DFT results

At the r2SCAN+U level, wurtzite cobalt(II) oxide shows a calculated minimum direct band gap of 1.33 eV. According to HSE06, CuIn3Se5 (P1) has a calculated minimum direct band gap of 1.19 eV. According to HSE06, GdV2O4 (Imma) has a calculated minimum direct band gap of 1.35 eV, a calculated density of 6.68 g cm⁻³ and a decomposition energy (negative if stable) of 63 meV/atom. At the HSE06 level, Rb3GaSe3 (C2/m) shows a calculated minimum direct band gap of 3.14 eV. At the HSE06 level, Cu2SiS3 (Cmc21) shows a calculated minimum direct band gap of 2.73 eV, a calculated density of 3.89 g cm⁻³ and a decomposition energy (negative if stable) of -28 meV/atom. As measured, Cu2SiS3 (Cmc21) has a density of 3.81 g/cm³ (high-temperature form). As measured, Cu2SiS3 (Cc) has a band gap of 2.56 eV (powder). According to HSE06, SbO(PO4) (C2/c) has a calculated minimum direct band gap of 4.81 eV and a calculated SOC-corrected band gap of 4.81 eV. According to HSE06, YNbN2 (P63/mmc) has a calculated minimum direct band gap of 0.74 eV, a calculated density of 7.28 g cm⁻³ and a decomposition energy (negative if stable) of -2 meV/atom. At the HSE06 level, T2-phase sodium niobate shows a calculated minimum direct band gap of 3.34 eV and a calculated SOC-corrected band gap of 2.96 eV. Experiment gives NaNbO3 (Pbcm) a smallest direct gap of 4.45 eV (295 K, spectroscopic ellipsometry) and a band gap of 3.4 eV (photoconductivity). According to HSE06, Ca2Bi2Te5 (P-3m1) has a calculated minimum direct band gap of 1.20 eV and a calculated SOC-corrected band gap of 0.00 eV. According to HSE06, Tl2Ag2GeTe4 (Fmm2) has a calculated minimum direct band gap of 0.90 eV. At the HSE06 level, Hg3BeSe4 (I-42m) shows a calculated minimum direct band gap of 0.80 eV and a calculated SOC-corrected band gap of 0.68 eV. At the HSE06 level, PbSb2O6-type strontium metaantimonate shows a calculated minimum direct band gap of 5.13 eV, a calculated SOC-corrected band gap of 4.90 eV, a calculated density of 5.43 g cm⁻³ and a decomposition energy (negative if stable) of -127 meV/atom. In the lab, SrSb2O6 (P-31m) shows a band gap of 5.0 eV (powder, optical). According to HSE06, Pb3GeO5 (P21) has a calculated minimum direct band gap of 3.41 eV. At the HSE06 level, Ca3SbBO3 (P63/mmc) shows a calculated minimum direct band gap of 3.22 eV. According to HSE06, Ca2(O2)F2 (C2/m) has a calculated minimum direct band gap of 6.29 eV. According to HSE06, Ge2Te3 (C2/m) has a calculated minimum direct band gap of 1.33 eV and a calculated SOC-corrected band gap of 1.12 eV.